DFT results

L12 TaRh₃ (space group #221) | OFR2 | formation energy: -0.61 eV/atom
green phase Gd-211 | BLYP | formation energy: -2.75 eV/atom
altaite (lead monotelluride) | r²SCAN, corrected for spin-orbit coupling | formation energy: -0.41 eV/atom [measured: formation enthalpy = -70.7 kJ/mol, or -0.366 eV/atom (298 K)]
sulvanite copper niobium selenide | DFT-PBEsol | formation energy: -0.49 eV/atom
cubic calcium zirconium trioxide | DFT-HSE06 | formation energy: -3.25 eV/atom [measured: CaZrO3 (Pnma): formation enthalpy = -1767 kJ/mol (298 K, Kubaschewski's thermochemical tables)]
orthorhombic Ba₃GeS₅ (space group #62) | DFT-PBE | formation energy: -1.61 eV/atom
CaTaO2N (space group Pmc21) | r²SCAN+D4 | formation energy: -2.72 eV/atom
orthorhombic LaRh (space group #63) | r²SCAN0 | formation energy: -0.97 eV/atom [measured: formation enthalpy = -113 kJ/mol (298 K, high temperature calorimetry)]
orthorhombic germanium(II) sulfide (space group #62) | DFT-r2SCAN | formation energy: -0.26 eV/atom [measured: formation enthalpy = -69 kJ/mol, or -0.358 eV/atom (orthorhombic)]
Ag3PO4 (space group P-43n) | DFT-PBE | formation energy: -1.04 eV/atom [measured: formation enthalpy = -1005 kJ/mol (298 K)]
trigonal manganous bromide (MnBr₂) (space group #164) | HSEsol | formation energy: -1.33 eV/atom [measured: formation enthalpy = -384.9 kJ/mol (hexagonal, 298 K)]
tetragonal ScCu₂ (space group #139) | vdW-DF-cx | formation energy: -0.27 eV/atom
orthorhombic europic fluoride | rVV10 | formation energy: -3.87 eV/atom [measured: formation enthalpy = -1636 kJ/mol, or -4.238 eV/atom (298 K)]
LaTe3 (space group Cmcm) | LAK | formation energy: -1.10 eV/atom
B11 TiAg | BLYP | formation energy: -0.08 eV/atom [measured: formation enthalpy = -3.199 kJ/mol (powder, direct synthesis calorimetry)]
LaVI5O16 (space group P21/c) | BEEF-vdW | formation energy: -0.96 eV/atom
α-niobium hemicarbide (space group #62) | revTPSS | formation energy: -0.58 eV/atom [measured: Nb2C (phase not stated): formation enthalpy = -45.4 kcal/mol (298 K)]
hexagonal Y₅Sn₃ (space group #193) | DFT-PBEsol | formation energy: -0.82 eV/atom [measured: formation enthalpy = -0.7545 eV/atom (calorimetry)]
orthorhombic K₂AgVS₄ (space group #70) | DFT-PBEsol | formation energy: -0.95 eV/atom
orthorhombic LiEuPSe₄ (space group #40) | r²SCAN+D3 | formation energy: -1.06 eV/atom
YbP (space group Fm-3m) | B3LYP | formation energy: -1.27 eV/atom
Th3P4-type La₃S₄ | LAK | formation energy: -2.40 eV/atom [measured: formation enthalpy = -401 kcal/mol (298 K)]
orthorhombic caesium thiocyanate (CsSCN) (space group #62) | B3LYP (remark: it relaxed far from the starting structure) | formation energy: -0.54 eV/atom [measured: formation enthalpy = -50 kcal/mol (298 K, thiocyanate)]
zinc-blende beryllium monosulfide | SCAN | formation energy: -1.26 eV/atom [measured: formation enthalpy = -56.1 kcal/mol (sphalerite, powder)]